Computed values

Crystal	Symmetry	Case	Functional	Remark	Result	experiment
CaAg2Ge2	I4/mmm	-	DFT-r2SCAN	-	lattice constant a 4.317 Å; lattice constant c 10.93 Å; density 6.541 g/cm³; mean distance to the nearest neighbour 2.673 Å; shortest distance from Ca to its first shell of neighbours 3.279 Å; longest distance from Ca to its first shell of neighbours 3.482 Å	a = 4.33, c = 10.93 Å (diffraction)
Mn2Fe2Pd3	Imm2	-	DFT-PBEsol	doubtful	lattice constant a 2.640 Å; lattice constant b 3.549 Å; lattice constant c 18.94 Å; density 10.12 g/cm³; mean distance to the nearest neighbour 2.493 Å; shortest distance from Mn to its first shell of neighbours 2.374 Å	-
Mn5Co	P-62m	-	DFT-r2SCAN	-	lattice constant a 4.264 Å; lattice constant c 3.921 Å; density 8.972 g/cm³; mean distance to the nearest neighbour 2.420 Å; shortest distance from Co to its first shell of neighbours 2.418 Å; longest distance from Co to its first shell of neighbours 2.462 Å	-
Rh	R-3m	at 6 GPa	DFT-r2SCAN	-	lattice constant a 2.675 Å; lattice constant c 19.64 Å; density 12.63 g/cm³; mean distance to the nearest neighbour 2.664 Å; shortest distance from Rh to its first shell of neighbours 2.664 Å; longest distance from Rh to its first shell of neighbours 2.692 Å	Rh (fcc, Fm-3m) at ambient pressure: density = 12420 kg/m³
V6Cr2Mo3In	Immm	at 3 GPa	DFT-r2SCAN	-	lattice constant a 4.283 Å; lattice constant b 6.082 Å; lattice constant c 12.73 Å; density 8.134 g/cm³; mean distance to the nearest neighbour 2.548 Å; shortest distance from Mo to its first shell of neighbours 2.528 Å	-
NiZrGeAs	P4/nmm	at 4 GPa	DFT-PBEsol	-	lattice constant a 3.684 Å; lattice constant c 9.020 Å; density 8.070 g/cm³; mean distance to the nearest neighbour 2.519 Å; shortest distance from Zr to its first shell of neighbours 2.745 Å; longest distance from Zr to its first shell of neighbours 2.984 Å	-
Sn2Pb2SeTe3	Cmmm	at 3 GPa	DFT-r2SCAN	-	lattice constant a 8.840 Å; lattice constant b 12.47 Å; lattice constant c 4.426 Å; density 7.578 g/cm³; mean distance to the nearest neighbour 3.083 Å; shortest distance from Sn to its first shell of neighbours 3.065 Å	-
Ti4GeC2P	P-6m2	+0.5% uniaxial strain along [11-20]	DFT-r2SCAN	-	lattice constant a 3.146 Å; lattice constant c 12.14 Å; density 5.080 g/cm³; mean distance to the nearest neighbour 2.263 Å; shortest distance from Ge to its first shell of neighbours 2.743 Å; longest distance from Ge to its first shell of neighbours 2.744 Å	-
Sr2CuCrO3S	Pmmn	spins parallel	DFT-PBEsol	-	lattice constant a 3.866 Å; lattice constant b 3.866 Å; lattice constant c 15.30 Å; density 5.387 g/cm³; mean distance to the nearest neighbour 2.170 Å	-
In4NAs2Sb	R3m	-	DFT-r2SCAN	-	lattice constant a 4.192 Å; lattice constant c 41.91 Å; density 5.818 g/cm³; mean distance to the nearest neighbour 2.488 Å	-
SrPd2Sn2	P4/nmm	-	DFT-r2SCAN	-	lattice constant a 4.667 Å; lattice constant c 10.69 Å; density 7.672 g/cm³; mean distance to the nearest neighbour 2.844 Å	-
CsRbNbCl4Br2	I-4m2	-	DFT-r2SCAN	-	lattice constant a 7.369 Å; lattice constant c 10.37 Å; density 3.616 g/cm³; mean distance to the nearest neighbour 2.734 Å; shortest distance from Cs to its first shell of neighbours 3.680 Å; longest distance from Cs to its first shell of neighbours 3.685 Å	-
Cr8Ir	I4/mmm	-	DFT-r2SCAN	-	lattice constant a 8.590 Å; lattice constant c 2.842 Å; density 9.631 g/cm³; mean distance to the nearest neighbour 2.395 Å; shortest distance from Ir to its first shell of neighbours 2.564 Å; longest distance from Ir to its first shell of neighbours 2.884 Å	-
C8H12Cl4N4O2V2	P-1	at 2 GPa	r²SCAN+D3(BJ)	-	lattice constant a 6.338 Å; lattice constant b 7.338 Å; lattice constant c 8.377 Å; density 2.013 g/cm³; mean distance to the nearest neighbour 1.324 Å; shortest distance from Cl to its first shell of neighbours 2.331 Å	C8H12Cl4N4O2V2 (P-1): a = 7.024, b = 8.139, c = 8.712 Å (single crystal, 120 K, single-crystal X-ray diffraction, on the paper's own axes)
4H-SnS2	-	at 8 GPa	r²SCAN+D3(BJ)	-	lattice constant a 3.569 Å; lattice constant c 10.76 Å; density 5.115 g/cm³; mean distance to the nearest neighbour 2.524 Å; shortest distance from Sn to its first shell of neighbours 2.523 Å; longest distance from Sn to its first shell of neighbours 2.528 Å	SnS2 (4H, P63mc) at ambient pressure: a = 3.645 Å; SnS2 (berndtite, P-3m1) at ambient pressure: density = 4.5 g/cm³ (synthetic)
Sc4PdNi3	R-3m	-	DFT-r2SCAN	-	lattice constant a 4.513 Å; lattice constant c 22.11 Å; density 5.906 g/cm³; mean distance to the nearest neighbour 2.710 Å	-